Computed values

When ordered HgSe₀.₂₅S₀.₇₅ (Pmn2₁) is calculated with r²SCAN+rVV10, the cell volume per atom is 26.4 Å^3/atom.
When the scandium mercury boride Sc₇Hg₂B₁₂ (P3̄m1) is calculated with DFT (r2SCAN), the cell volume per atom is 11.7 Å^3/atom.
Experimentally, Re2O7 (P212121) has a volume of 14.38 Å³/atom (diffraction). When Re2O7 (Cmc21) is calculated with DFT (r2SCAN), the cell volume per atom is 13.3 Å^3/atom.
We ran optB86b-vdW on bismuthyl nitrate (BiO(NO₃)) (P2₁/c) and found that its cell volume per atom is 13.7 Å^3/atom.
We ran r²SCAN+rVV10 on Pt2Ga2Al (P-3m1) and found that its cell volume per atom is 16.0 Å^3/atom.
When molybdenum monocarbide (MoC) (Fmmm) (spin-unpolarized) is calculated with DFT (r2SCAN), the cell volume per atom is 10.8 Å^3/atom.
When the lanthanum niobium oxide LaNb₂O₆ (Pmma) is calculated with r²SCANh, the cell volume per atom is 13.7 Å^3/atom.
When RbCdBO₃ (P2₁3) is calculated with r²SCAN+rVV10, the cell volume per atom is 16.4 Å^3/atom.
We ran r²SCAN+rVV10 on the sodium nickel platinum silicide NaNiPtSi₃ (P3̄m1) and found that its cell volume per atom is 17.5 Å^3/atom.
When the titanium tantalum iridium carbide Ti₅Ta₂Ir₂C₆ (R3̄m) is calculated with DFT (r2SCAN), the cell volume per atom is 11.4 Å^3/atom.
We ran DFT (r2SCAN) on the calcium palladium oxide Ca₂Pd₅O₁₂ (P1̄) and found that its cell volume per atom is 13.1 Å^3/atom.
When CoNi₂OsIr₄Pt₂ (P4/mmm) is calculated with DFT (r2SCAN), the cell volume per atom is 13.5 Å^3/atom.